WSbO$_{5}$ (Pnma, orthorhombic) / GGA-PBEsol / formation energy: -1.6 eV atom⁻¹
PbZn$_{6}$S$_{7}$ (R3m, rhombohedral) / LDA / CBM effective mass: 0.98 m0
SrBaZr$_{2}$O$_{6}$ (Pmm2, orthorhombic) / SevenNet-l3i5 (machine-learned potential) (remark: without LO-TO splitting) / maximum zone-center phonon frequency (no LO-TO splitting): 720 cm-1
Mg$_{5}$HgO$_{6}$ (P2/m, monoclinic) / GGA-PBE / volume: 11 Å^3/atom
ordered W$_{0.5}$Mo$_{0.5}$O$_{3}$ (P4mm, tetragonal), +1.6% uniaxial strain along [100] / HSEsol / calculated smallest direct gap: 1.120 eV
LiBeP (P4/nmm, tetragonal), +0.5% biaxial strain in the (001) plane / HSE / calculated smallest direct gap: 2.318 eV
AuCuSn$_{8}$ (C222, orthorhombic) / PBE+D3(BJ) / D(E) averaged from about 0.2 eV below to about 0.2 eV above E$_{F}$: 0.431 states/eV per atom
HfZr$_{2}$TiO$_{8}$ (P2, monoclinic), P2 order with 25% unlike pairs / r²SCAN / volume: 14 Å^3/atom
Ta2O5 (Cmmm) / r²SCAN / volume: 14 Å^3/atom; vs expt.: Ta2O5 (Pmmm): volume = 12.73 Å³/atom (diffraction)
WTiMo2Te8 (No. 25), +0.75% uniaxial strain parallel to [100] / rev-vdW-DF2 / D(E) averaged from about 0.4 eV below to about 0.4 eV above E$_{F}$: 0.440 states/eV per atom / strain energy E$_{s}$: 0.400 meV/atom / longitudinal stress in uniaxial tension (+) or compression (−): 0.750 GPa
HGaO$_{2}$ (P2$_{1}$3, cubic) / r²SCAN / volume: 8 Å^3/atom; vs expt.: HGaO2 (Pnma): volume = 8.21 Å³/atom (303 K, diffraction)
GaAl5P3As3 (P3m1) / PET-OMat-S (machine-learned potential) / volume: 22 Å^3/atom
α-cristobalite silica (P4$_{1}$2$_{1}$2, tetragonal), +2% uniaxial strain along [001] / Tersoff (force field) / volume: 15 Å^3/atom; vs expt.: unstrained SiO2 (P41212): volume = 14.27 Å³/atom (296 K, diffraction)
hexagonal GST-147 (P$\bar{3}$m1, trigonal), -2.4% biaxial strain in the (0001) plane / rVV10 / lowest optical phonon frequency at Γ (imaginary shown as negative): 16.25 cm-1
Ba$_{2}$TaSnO$_{6}$ (P4/mmm, tetragonal), +2.4% biaxial strain in the (100) plane / GGA-PBEsol / volume: 15 Å^3/atom
molybdenum disulfide, 2D form, -0.8% uniaxial strain in its plane, at right angles to a shortest lattice vector / LDA / electron affinity (EA): 4.1 eV
cubic perovskite lanthanum aluminate / GW (G0W0@PBE) / calculated smallest direct gap: 4.928 eV; vs expt.: LaAlO3 (perovskite, R-3c): band gap = 5.6 eV
Ge3Si3N8 (Pm), -1.5% uniaxial strain along [100] / HSE06@PBE / calculated E$_{gap}$: 4.9 eV
ordered CuCl$_{0.5}$I$_{0.5}$ (P4mm, tetragonal) / PBEsol0 / calculated E$_{gap}$: 2.5 eV
CoFePt$_{2}$Ni$_{4}$ (Pmmm, orthorhombic), +1.6% biaxial strain in the (001) plane / GGA-PBE / D(E) averaged from about 0.2 eV below to about 0.2 eV above E$_{F}$: 1.191 states/eV per atom / spin polarisation in the vicinity of the Fermi level: -66.12 % / highest spin magnetic moment among all atomic sites: 2.916 μ_B
SnI4 (P-43m) / LDA / lowest optical phonon frequency at Γ (imaginary shown as negative): 35.81 cm-1
niobium diarsenide (I4/mmm, tetragonal) / rev-vdW-DF2 / volume: 17 Å^3/atom; vs expt.: NbAs2 (C2/m): volume = 18.01 Å³/atom (295 K, diffraction)
In$_{2}$AlN$_{2}$Sb (P3m1, trigonal) / PET-MAD-S 1.6 (machine-learned potential) (remark: without LO-TO splitting) / maximum zone-center phonon frequency (no LO-TO splitting): 740 cm-1
ReO3-type tungsten trioxide / GGA-PBE / bulk modulus K: 232 GPa; vs expt.: WO3 (P21/c): bulk modulus = 27 GPa
TaWS$_{2}$Se$_{2}$ (P$\bar{6}$m2, hexagonal), +0.8% uniaxial strain along [11-20] / LDA / D(E) averaged from about 0.2 eV below to about 0.2 eV above E$_{F}$: 0.449 states/eV per atom
BiAlO3 (R3m), +1.2% biaxial strain in the (0001) plane / LDA / strain energy E$_{s}$: 4.049 meV/atom / average in-plane stress (tensile positive): 4.939 GPa
SrSnO3 (Imma), +0.8% uniaxial strain along [100] / GGA-PBE / largest O–ligand distance in the first coordination shell: 2.094 angstrom / average strain perpendicular to the loading direction: -0.179 %
MoReSe$_{4}$ (P$\bar{6}$m2, hexagonal), at 1.5 GPa / rev-vdW-DF2 / lattice parameter a: 3.273 angstrom / lattice parameter c: 12.67 angstrom / crystallographic density D$_{x}$: 8.450 g/cm^3 / average nearest-neighbor distance: 2.533 angstrom
GeSi$_{2}$C$_{2}$Sn (P3m1, trigonal) / GGA-PBEsol / lattice parameter a: 3.484 angstrom / lattice parameter c: 17.56 angstrom / crystallographic density D$_{x}$: 4.886 g/cm^3 / average nearest-neighbor distance: 2.036 angstrom / shortest C–neighbor distance in the first coordination shell: 1.863 angstrom / largest C–ligand distance in the first coordination shell: 2.171 angstrom
2H-SnS2 (P-3m1), -0.8% biaxial strain in the (0001) plane / HSE06@PBE / calculated E$_{gap}$: 2.1 eV; vs expt.: unstrained SnS2 (P-3m1): band gap = 2.28 eV (single crystal, XPS and inverse photoemission)
4H-SiC (P63mc), started as P63mc (form 1) / GGA-PBEsol / total energy with respect to the P3m1 structure: -0.33 meV/atom
LuYTa$_{2}$O$_{8}$ (P2, monoclinic) / mBJ / reciprocal of the direction-averaged inverse hole effective mass: 2.268 m0